Relaxed structures from a DFT study of interstitial Cu in TiO2 (P42/mnm)

They can include metastable forms and reference structures, such as a clean host or a free molecule. Learned potentials proposed many of the starting structures, and made any amorphous part.

A periodic cell (CuO52Ti26, charge +1), relaxed in r2SCAN with forces of up to 0.10 eV/Å left:
79
Lattice="9.1927 0 -2.9531 0 4.5963 -8.8593 4.5963 9.1927 0" pbc="T T T"
Ti 6.914 6.967 -10.367
O 8.295 10.053 -10.352
O 10.166 12.897 -10.381
O 8.267 5.49 -10.297
O 10.139 8.335 -10.321
Ti 11.523 11.424 -10.307
Cu 2.324 4.596 -8.854
Ti 4.905 4.56 -8.851
Ti 9.302 4.585 -8.905
O 6.06 6.015 -8.855
O 10.626 5.994 -8.886
O 1.274 6.147 -8.862
O 3.239 7.787 -8.863
O 7.833 7.809 -8.867
Ti 4.617 9.195 -8.865
O 6.003 10.602 -8.859
O 7.971 12.24 -8.859
O 12.417 12.374 -8.869
Ti 9.228 9.188 -8.835
O 10.592 10.608 -8.849
O 0.901 3.708 -7.415
O 3.753 5.488 -7.408
O 8.319 5.505 -7.39
Ti 6.985 6.92 -7.369
Ti 2.3 6.983 -7.359
O 5.536 8.304 -7.392
O 10.125 8.294 -7.392
O 3.719 10.081 -7.38
O 8.3 10.052 -7.361
O 12.927 10.082 -7.393
Ti 6.946 11.394 -7.372
Ti 11.629 11.457 -7.384
O 5.578 3.712 -7.332
Ti 9.162 4.599 -5.951
O 3.211 3.202 -5.922
O 7.83 3.194 -5.897
Ti 4.571 4.626 -5.945
O 6.022 6.017 -5.907
O 10.599 5.997 -5.927
O 3.235 7.802 -5.904
O 7.837 7.791 -5.891
Ti 4.656 9.159 -5.907
Ti 9.274 9.193 -5.867
O 6.02 10.582 -5.895
O 10.607 10.595 -5.919
O 10.133 3.74 -4.454
Ti 6.907 6.884 -4.459
O 12.859 10.078 -4.484
Ti 2.328 2.307 -4.433
Ti 6.808 2.334 -4.431
O 0.92 3.691 -4.427
O 5.512 3.707 -4.422
O 3.714 5.504 -4.433
O 8.31 5.496 -4.425
Ti 2.343 6.916 -4.398
Ti 11.444 6.872 -4.448
O 5.53 8.287 -4.429
O 10.115 8.285 -4.428
O 8.32 10.099 -4.438
O 3.224 3.21 -2.966
O 7.842 3.182 -2.968
Ti 4.594 4.634 -2.958
Ti 9.201 4.608 -2.977
O 6.01 5.991 -2.957
O 10.601 5.981 -2.951
O 3.222 7.776 -2.956
O 12.375 7.775 -2.964
Ti 13.529 9.229 -2.966
O 1.437 1.397 -2.94
O 6.016 1.416 -2.949
O 7.808 7.796 -2.931
Ti 4.681 9.176 -2.918
Ti 9.133 9.214 -2.912
Ti 2.288 2.399 -1.488
O 5.524 3.71 -1.482
O 3.707 5.489 -1.474
Ti 6.938 6.815 -1.499
O 5.491 8.304 -1.452
O 3.746 0.889 -1.447

A periodic cell (CuO52Ti26, charge +3), relaxed in DD-RSH-CAM with forces of up to 0.18 eV/Å left:
79
Lattice="9.1927 0 -2.9531 0 4.5963 -8.8593 4.5963 9.1927 0" pbc="T T T"
Ti 6.927 7.001 -10.386
O 10.152 12.906 -10.369
O 8.284 5.479 -10.308
O 10.123 8.319 -10.335
O 8.311 10.067 -10.341
Ti 11.509 11.387 -10.284
Cu 2.324 4.598 -8.861
Ti 4.966 4.622 -8.873
Ti 9.351 4.644 -8.904
O 6.068 6.047 -8.859
O 10.637 6.028 -8.88
O 1.374 6.086 -8.866
O 3.222 7.808 -8.867
O 7.835 7.807 -8.864
Ti 4.62 9.195 -8.863
O 6.021 10.581 -8.856
O 7.87 12.303 -8.857
O 12.416 12.344 -8.871
Ti 9.246 9.134 -8.827
O 10.623 10.592 -8.842
O 3.591 5.385 -7.57
O 0.961 3.776 -7.454
O 5.57 3.73 -7.358
O 8.339 5.501 -7.395
Ti 6.999 6.915 -7.361
O 5.526 8.322 -7.381
O 10.126 8.307 -7.376
O 3.727 10.061 -7.373
O 8.321 10.052 -7.377
Ti 6.944 11.3 -7.353
Ti 11.601 11.513 -7.402
Ti 2.31 7.039 -7.344
O 12.951 10.078 -7.343
Ti 9.137 4.578 -5.963
O 3.211 3.163 -5.922
O 7.825 3.189 -5.913
Ti 4.594 4.521 -5.882
O 6.002 6.031 -5.935
O 10.623 6.013 -5.923
O 3.25 7.782 -5.906
O 7.81 7.778 -5.893
Ti 4.656 9.132 -5.927
Ti 9.297 9.219 -5.853
O 6.023 10.593 -5.893
O 10.61 10.601 -5.904
O 5.486 3.714 -4.473
O 3.726 5.483 -4.455
Ti 6.882 6.901 -4.49
Ti 11.426 6.877 -4.452
O 12.865 10.06 -4.457
Ti 2.326 2.309 -4.435
Ti 6.836 2.28 -4.415
O 0.922 3.715 -4.448
O 10.114 3.738 -4.439
O 8.307 5.485 -4.44
Ti 2.368 6.901 -4.364
O 5.518 8.31 -4.407
O 10.096 8.29 -4.421
O 8.322 10.077 -4.414
O 3.221 3.2 -2.97
O 7.81 3.196 -2.974
Ti 9.188 4.658 -2.989
O 5.993 6.01 -2.956
O 10.598 5.982 -2.952
O 12.366 7.741 -2.957
Ti 4.662 9.286 -2.979
O 1.433 1.436 -2.939
O 6.017 1.445 -2.947
Ti 4.588 4.661 -2.935
O 3.235 7.758 -2.928
O 7.797 7.764 -2.941
Ti 9.091 9.161 -2.911
Ti 13.469 9.163 -2.945
Ti 2.294 2.495 -1.509
O 5.517 3.729 -1.49
O 3.718 5.469 -1.481
Ti 6.932 6.754 -1.519
O 3.686 0.822 -1.41
O 5.654 8.406 -1.292
